Crystal & Symmetry & System & Theory & Remark & Result & experiment \\
\hline
Ta$_{2}$ZnO$_{5}$ & Cmmm & - & r²SCAN & - & formation energy -2.66 eV atom⁻¹ & - \\
Ga$_{2}$ZnGeN$_{4}$ & Cmc2$_{1}$ & - & r²SCAN & - & theoretical E$_{gap}$ 2.02 eV & Ga2ZnGeN4 (alloy, P63mc): band gap 3.02 eV \\
Ti4Te5 & C2/m & - & r2SCAN+rVV10 & the magnetic order is undecided & magnetic moment 0.00 μB per atom & - \\
Ta2MoFe6 & P63/mmc & - & r²SCAN & - & magnetic moment 1.57 μB per atom & - \\
Mn$_{8}$Pr$_{4}$GeSi$_{3}$C$_{4}$ & Pmm2 & - & r²SCAN & - & rigidity modulus 72 GPa; Young's modulus E 173 GPa & - \\
GaIr$_{4}$Mn$_{7}$ & I$\bar{4}$m2 & - & r2SCAN with spin-orbit coupling, self-consistent & - & self-consistent r2SCAN magnetocrystalline anisotropy constant K 5.56 MJ/m³; MAE per magnetic atom (r2SCAN, self-consistent) 0.827 meV & - \\
Ca$_{4}$TeSe$_{3}$ & R$\bar{3}$m & - & HSE06 & - & theoretical minimum direct band gap 3.15 eV & - \\
GaFe$_{2}$Y$_{2}$Ge$_{3}$ & Amm2 & - & r²SCAN & - & formation energy -0.55 eV atom⁻¹ & - \\
TaRuHfO$_{7}$ & P2$_{1}$/c & - & r2SCAN+rVV10 & - & average volume per atom 11.3 Å³ per atom & - \\
CoSmSi$_{2}$ & Cmcm & (101) facet, non-spin-polarized & r²SCAN & - & WF 3.96 eV & - \\
MgBeH4 & Pnma & - & HSE06 & - & theoretical E$_{gap}$ 5.98 eV & - \\
MnYTe$_{3}$ & P4/nmm & - & r2SCAN+rVV10 & - & mass density 6.06 g/cm³; E$_{compound}$ − E$_{competing}$ phases 36 meV/atom; cohesive energy 4.11 eV atom⁻¹; total DOS at the Fermi energy 0.11 per eV per atom & - \\